chalcopyrite CdGeAs2 (I-42d) by DFT-LDA => isotropic shear modulus 31.1 GPa, aggregate Young's modulus 80.5 GPa, Poisson's ratio (polycrystalline average) 0.295, elastic constant C11 95.5 GPa, elastic constant C12 51.8 GPa, elastic constant C13 52.3 GPa; vs experimental value: shear modulus 29.5 GPa, Young's modulus 76.2 GPa, Poisson's ratio 0.32, C11 94.5 GPa (tetragonal, single crystal, 298 K), C12 59.6 GPa (chalcopyrite, single crystal, 290 K, ultrasonic wave velocity), C13 59.7 GPa (chalcopyrite, single crystal, 290 K, ultrasonic wave velocity)
caesium tetrachloromercurate (Pnma) by r²SCAN => binding energy per atom relative to free atoms 2.68 eV/atom
cubic cesium hexabromostannate(IV) by optB86b-vdW => cell volume per atom 35.0 Å^3/atom
Na2Mg(CO3)2 (R-3) by RPBE => elastic constant C33 68.0 GPa, elastic constant C44 12.6 GPa, elastic constant C66 52.1 GPa
Cu2 Ni1 Sn1 (Fm-3m) by LAK => ΔHf 0.16 eV/atom; vs experimental value: Cu2 Ni1 Sn1 (alloy, Fm-3m): formation enthalpy -56.39 kJ/mol (298 K, tin solution drop calorimetry)
half-Heusler HfCoSb by OFR2 => ΔHf -0.75 eV/atom
vacancy-ordered double perovskite rubidium hexabromotellurate(IV) (Fm-3m) by revPBE => calculated smallest valence-to-conduction band separation at the same k-point 2.45 eV
AlB2-type scandium diboride (P6/mmm) by r²SCAN => elastic constant C66 233 GPa
pyrite-type nickel disulphide (Pa-3) by r2SCAN+rVV10 => elastic constant C33 201 GPa, elastic constant C44 70.6 GPa, elastic constant C66 70.6 GPa
Ag2MoI4O14 (C2/c) by GGA-PBEsol => ΔHf -0.64 eV/atom
aluminium nitride by revPBE => ΔHf -1.24 eV/atom; vs experimental value: formation enthalpy -1.65 eV/atom (298 K, dissociation pressure)
H-phase Ti2AlN by HSE => ΔHf -1.25 eV/atom
erbium ferrite orthoferrite by r2SCAN+rVV10 => cell volume per atom 10.9 Å^3/atom; vs experimental value: volume 11.15 Å³/atom (diffraction)
Heusler Pd2HfAl by HSE => cell volume per atom 16.3 Å^3/atom
SnGeS3 (P21/c), on the r2SCAN+rVV10 structure by G0W0 from HSE06 => calculated smallest valence-to-conduction band separation at the same k-point 2.87 eV; vs experimental value: band gap 2.23 eV
TiBr2 (P-3m1) by optB88-vdW => cell volume per atom 25.0 Å^3/atom
β-triniobium octabromide by rev-vdW-DF2 => ΔHf -0.97 eV/atom
2H-gallium monosulfide by r2SCAN+D4 => εs 8.0; vs experimental value: static permittivity 8.63 (average over crystal directions)
layered lithium cobaltate (R-3m) by PBE+D3 => cell volume per atom 8.0 Å^3/atom; vs experimental value: volume 8.04 Å³/atom (298 K, diffraction)
rhombohedral antimony(III) iodide by r2SCAN0 => calculated smallest valence-to-conduction band separation at the same k-point 3.87 eV; vs experimental value: band gap 2.3 eV
chalcopyrite manganese germanium diarsenide, at the r²SCAN equilibrium geometry by CAM-B3LYP => calculated energy gap 4.16 eV
cobalt triantimonide skutterudite by r²SCAN => isotropic shear modulus 65.8 GPa, aggregate Young's modulus 159 GPa, elastic constant C12 37.6 GPa, elastic constant C13 37.6 GPa, elastic constant C44 57.1 GPa, elastic constant C66 57.1 GPa; vs experimental value: shear modulus 61 GPa (skutterudite, 298 K, 99% dense), Young's modulus 148 GPa (ultrasound and nanoindentation)
orthorhombic disilver chromate by rVV10 => cell volume per atom 14.1 Å^3/atom; vs experimental value: volume 13.99 Å³/atom (diffraction)
Pb4Ga4GeS12 (P-421c) by revPBE+D3 => calculated smallest valence-to-conduction band separation at the same k-point 2.27 eV; vs experimental value: band gap 2.35 eV (tetragonal, approximate)
1T-hafnium(IV) telluride by LAK => calculated energy gap 0.13 eV
alpha-dysprosium by MS2 => longitudinal velocity of sound 2.95 km/s, transverse acoustic velocity 1.73 km/s, θ_Debye 183 K; vs experimental value: longitudinal speed of sound 3000 m/s (hcp), transverse speed of sound 1.78 km/s, Debye temperature 183 K (compiled low-temperature limit)
B1 In2 O12 P3 (P63/m) by r2SCAN+D4 => a-axis lattice constant 8.164 Å, length of lattice vector c 7.774 Å; vs experimental value: a = 8.17, c = 7.737 Å (293 K, diffraction)
Cu3 K1 S2 (C2/m) by BEEF-vdW => cell volume per atom 18.9 Å^3/atom; vs experimental value: volume 18.23 Å³/atom (diffraction)
Ag2Mo2O7 (P-1) by r2SCAN+D4 => ΔHf -1.62 eV/atom
hexagonal WC (P-6m2) by GGA-PBEsol => elastic constant C33 990 GPa, elastic constant C44 321 GPa, elastic constant C66 244 GPa; vs experimental value: C33 972 GPa (single crystal), C44 328 GPa (single crystal, ultrasonic pulse-echo)
alpha-elemental tantalum by optB86b-vdW => cell volume per atom 17.9 Å^3/atom; vs experimental value: volume 18.01 Å³/atom (diffraction)
inverse spinel cobalt gallate (Imma) by MS2 => cell volume per atom 10.3 Å^3/atom